Calculated properties

At the PBE level, Sr2PH in P4/mmm shows an incompressibility of 39 GPa.

At the r2SCAN+D4 level, Bi2O2Te in I4/mmm shows a V/N of 20 Å^3/atom.

According to rev-vdW-DF2, Ge$_{2}$As$_{2}$Te$_{5}$ in No. 164 (-1.6% isotropic strain within the (0001) plane) has a strain energy E$_{s}$ of 4.047 meV/atom and a ⟨σ$_{∥}$⟩ (tension positive) of -1.473 GPa.

At the PBEsol level, Ge2Si in Fm-3m (on the lattice of Pt2Si) shows a lowest zone-center optical phonon frequency (negative if imaginary) of 216.1 cm^-1.

At the TPSS level, Ca2LaCP in P4mm (at 2 GPa) shows a calculated band gap of 0.0 eV.

In experiments on Si2N2O (Cmc21), the refractive index is 1.855 (at 589 nm, middle principal value). According to PBE, sinoite (Si$_{2}$N$_{2}$O) has an average ε$_{∞}$ of 3.362 and a directionally averaged long-wavelength refractive index of 1.833.

At the PBE level, Ruddlesden-Popper Sr$_{2}$MnO$_{4}$ (-0.8% isotropic strain within the (001) plane) shows a strain perpendicular to the (001) plane of 0.546 %.

At the PET-OMat-S+D3(BJ) (machine-learned potential) level, InGa3Se2S2 in P3m1 shows an E$_{form}$ of -0.6 eV/atom.

According to MACE-MPA-0 (machine-learned potential), SnSi$_{2}$O$_{6}$ in No. 21 (+1.5% isotropic strain within the (100) plane) has a V/N of 17 Å^3/atom.

Experiment gives CdZn4S5 (alloy, F-43m) a band gap of 3.25 eV (film, 190 nm, optical absorption). According to HSE06, CdZn$_{4}$S$_{5}$ in No. 160 has a calculated direct gap E$_{g}$,dir of 2.813 eV.

According to PBEsol, PtPd2NiSi4 in Pm (+2% biaxial strain in the (010) plane) has a lattice parameter a of 5.549 Å, a lattice parameter b of 3.367 Å, a c of 6.055 Å, a crystal density of 8.500 g/cm3, a ⟨d$_{NN}$⟩ of 2.387 Å and a distance from nickel to the closest atom in its first coordination shell of 2.357 Å.

According to MEAM (force field), L10 FePt in No. 123 (-0.8% isotropic strain within the (001) plane) has a strain energy E$_{s}$ of 1.168 meV/atom and a ⟨σ$_{∥}$⟩ (tension positive) of -1.805 GPa.

According to PBEsol, In$_{5}$Sn in No. 155 (+2% isotropic strain within the (0001) plane) (remark: doubtful) has a strain energy E$_{s}$ of 2.365 meV/atom.

At the MACE-MPA-0 (machine-learned potential) level, InNaO in No. 111 shows a lowest zone-center optical phonon frequency (negative if imaginary) of -96.20 cm^-1.

At the LDA level, InAlSe3 in P63/mmc (remark: doubtful: it includes the strain energy of another functional's geometry) shows an E$_{form}$ of -0.6 eV/atom.

According to PW91, a freestanding sheet of Sn$_{2}$SiGeSe$_{8}$ (both in-plane lattice constants changed by +4.8%) has an electron affinity of 5.9 eV.